DFT results

At the r2SCAN+rVV10 level, the (110) surface of MgIn2O4 in Imma shows a valence band maximum below the vacuum level of 5.67 eV.

According to r2SCAN, a (001) slab of strontium nickel antimonide (SrNi<sub>2</sub>Sb<sub>2</sub>) in I4/mmm, No. 139 (NM calculation) has a surface formation energy of 0.72 J m⁻².

According to r2SCAN, Ba<sub>5</sub>OS<sub>4</sub> in R-3m, No. 166 has a band strength A of the most intense infrared absorption of 1456 km/mol per formula unit, a summed intensity of all IR-active modes per unit volume of 14.86 km/mol per Å³, a relative contribution of the strongest band to the total infrared intensity of 32 % and a maximum phonon frequency ω<sub>max</sub> at the Gamma point (no NAC) of 300 1/cm.

At the r2SCAN level, the Ho-Mn compound HoMn<sub>2</sub> in P6<sub>3</sub>/mmc, No. 194 shows a spectrally averaged (400–700 nm) volume-normalised absorption of a small nanosphere in water of 18.9 μm² per μm³.

At the r2SCAN, with faces that a learned potential relaxed and DFT didn't level, Y3InN in Pm-3m shows a nanoparticle formation energy ΔE<sub>f</sub> at a size of 5 nm, using slab models relaxed only with a machine-learned interatomic potential of -0.919 eV atom⁻¹.

According to an optimally tuned hybrid with spin-orbit coupling, CuHgSI in Pna2<sub>1</sub>, No. 33 has a calculated E<sub>gap</sub> of 1.95 eV.

At the rev-vdW-DF2 level, Y3CBi in Cmmm shows a cell volume per atom of 23.9 A^3/atom.

According to Meep, on r2SCAN with the gap of HSE06, dipotassium dimolybdate in P-1, No. 2 has a zone efficiency of a planar lens at 532 nm of 24.2 %.

At the r2SCAN level, RbPtAg in Pc shows a formation energy per atom of -0.09 eV atom⁻¹.

At the Boltzmann equation in PET-OMAD, on a structure that the potential relaxed and DFT didn't level, In2GeS in I-42d (temperature: 300) shows an average κ<sub>L</sub> at room temperature (MLIP, BTE) of 5.10 W/m·K, a maximum directional lattice thermal conductivity κ<sub>lat</sub> at room temperature (BTE with MLIP force constants) of 5.35 W/m·K, a smallest eigenvalue of κ<sub>lat</sub> (ML potential, phonon BTE, T = 300 K) of 4.60 W/m·K, a ratio of κ<sub>L</sub> along the most conductive direction to that along the least conductive at room temperature (Boltzmann transport, ML interatomic potential) of 1.16, a directionally averaged lattice thermal conductivity κ<sub>L</sub> of the isotopically pure crystal at room temperature from the phonon BTE with an ML potential of 5.14 W/m·K and a phonon ⟨Γ/ω⟩ at room temperature (MLIP, BTE) of 1.15 %.

According to r2SCAN+DMFT at 600 K with a fixed double counting, paramagnetic, with an assumed rate for phonons, the Zr-Mn-Ni compound Zr<sub>2</sub>Mn<sub>3</sub>Ni in R-3m, No. 166 has a ρ(T = 600 K) calculated within DMFT of 109 uOhm cm and a paramagnetic DMFT Seebeck coefficient at 600 K of 0.0 μV/K.

At the r2SCAN level, Ag3Ge5P6 in I-43m shows a cell volume per atom of 19.9 A^3/atom. Experimentally, it has a volume of 19.64 Å³/atom (diffraction).

At the Boltzmann equation in the hybrid HSE06 level, BaCu2SnSe4 in Ama2 (temperature: 300) shows an average κ<sub>L</sub> at room temperature (HSE06, BTE) of 1.14 W/m·K, a κ<sub>L</sub> along the lowest-κ direction at room temperature (HSE06, BTE) of 0.94 W/m·K, a κ<sub>L</sub> anisotropy (max/min) at room temperature from the HSE06 phonon BTE of 1.38, a mean frequency-normalised phonon linewidth at room temperature from HSE06 Boltzmann transport of 5.20 % and an off-diagonal share of the lattice thermal conductivity at room temperature in an HSE06 BTE calculation of 13.16 %.

At the r2SCAN level, scandium magnesium oxide (Sc<sub>2</sub>MgO) in R-3m, No. 166 shows a phonon-limited resistivity along the most conductive direction at room temperature of 46.08 uOhm cm.

According to r2SCAN, barium zirconium niobium oxide (Ba<sub>8</sub>ZrNb<sub>19</sub>O<sub>36</sub>) in P4/mmm, No. 123 has a formation energy per atom of -2.85 eV atom⁻¹.

According to HSE06, barium tungsten oxide (BaW<sub>2</sub>O<sub>6</sub>) in Cmcm, No. 63 has a cell volume per atom of 13.9 A^3/atom.

At the r2SCAN level, tantalum niobium vanadium telluride (TaNb<sub>2</sub>VTe<sub>8</sub>) in P-1, No. 2 (remark: the magnetic order is undecided) shows a magnetization M of 0.16 μB per atom.

According to HSE06, on the structure from r2SCAN+D4, of the electrons alone, at long wavelengths, mercury phosphide (Hg<sub>3</sub>P<sub>8</sub>) in P-3m1, No. 164 has a HSE06 birefringence of 0.531 and a n (HSE06) of 2.878.

According to r2SCAN+U, strontium hexahydroxocuprate(II) in P2<sub>1</sub>/c, No. 14 has a frequency of the lowest Γ-point optical mode of 93 1/cm.

At the r2SCAN level, a (103) slab of Ta-Mo compound TaMo<sub>7</sub> in Immm, No. 71 shows a surface formation energy of 3.32 J m⁻².

At the r2SCAN level, the (11-20) surface of MgCd4O5 in P3m1 shows a surface formation energy of 0.91 J m⁻².

At the r2SCAN level, a (21-31) slab of lanthanum aluminum oxide (La<sub>3</sub>AlO<sub>6</sub>) in R-3, No. 148 shows a valence band maximum below the vacuum level of 4.68 eV.

According to G0W0 from r2SCAN (with r2SCAN's spin-orbit coupling added), strontium aluminum nitride (Sr<sub>3</sub>Al<sub>3</sub>N<sub>5</sub>) in P-1, No. 2 has a smallest direct bandgap in single-shot GW (G₀W₀) with spin–orbit effects of 3.94 eV and a calculated G0W0+SOC direct–fundamental gap difference of 0.19 eV.

According to r2SCAN, calcium zinc beryllium oxide (CaZn<sub>2</sub>BeO<sub>4</sub>) in I-42m, No. 121 has a r2SCAN-calculated ε<sub>inf</sub> of 3.83.